Within rVV10, ordered In₂S₀.₅Se₀.₅ (C2/m) is found to have an E_form of -0.4 eV/atom.
Within DFT (PBEsol), Al4CO4 (Cmc21) (-2% uniaxial strain along [010]) (remark: without LO-TO splitting) is found to have a top zone-centre optical mode of 899 cm-1.
La₂GeMoO₈ (I4̄) (+0.8% biaxial strain in the (001) plane) was studied in revM06, where its calculated E_g (direct) equals 6.177 eV.
Within DFT (PBEsol), RhRb₃H₆ (Fm3̄m) (-2.4% uniaxial strain along [110], other dimensions held) (remark: without LO-TO splitting) is found to have a top zone-centre optical mode of 1964 cm-1.
InAu₆ (P4/mmm) was studied in SevenNet-l3i5 (machine-learned potential), where its bulk modulus equals 105 GPa.
Sn₂ZrS₄Se₂ (Cm) (+0.75% biaxial strain in the (010) plane) was studied in rVV10, where its calculated E_g (direct) equals 0.447 eV.
Sc₂GeSe₄ (Fd3̄m) was studied in TM (remark: doubtful: it includes the strain energy of another functional's geometry), where its E_form equals -1.2 eV/atom.
MgCa₂BaO (P4/mmm) (on the lattice of BaSr2MgO) was studied in DFT-LDA, where its density of states within about 0.2 eV of the Fermi energy equals 0.637 states/eV per atom.
Within LDA (VWN), AuCs₄Br₃ (Cmmm) (remark: doubtful) is found to have a hole eff. mass (directional harmonic avg.) of 2.135 m0.
Within DFT (PBEsol), SO3 (P6322) is found to have an average volume per atom of 8 Å³ per atom. Experimentally, SO3 (Pna21) has a volume of 14.34 Å³/atom (diffraction).
ordered ZnS₀.₅Se₀.₅ (R3m) was studied in PET-OMat-S+D3(BJ) (machine-learned potential), where its ΔE (vs. P3m1 phase) equals -3.07 meV/atom.
Within r2SCAN meta-GGA, AuNb₇ (P4/mmm) (at 16 GPa) is found to have a ΔV/V of -7.287 %.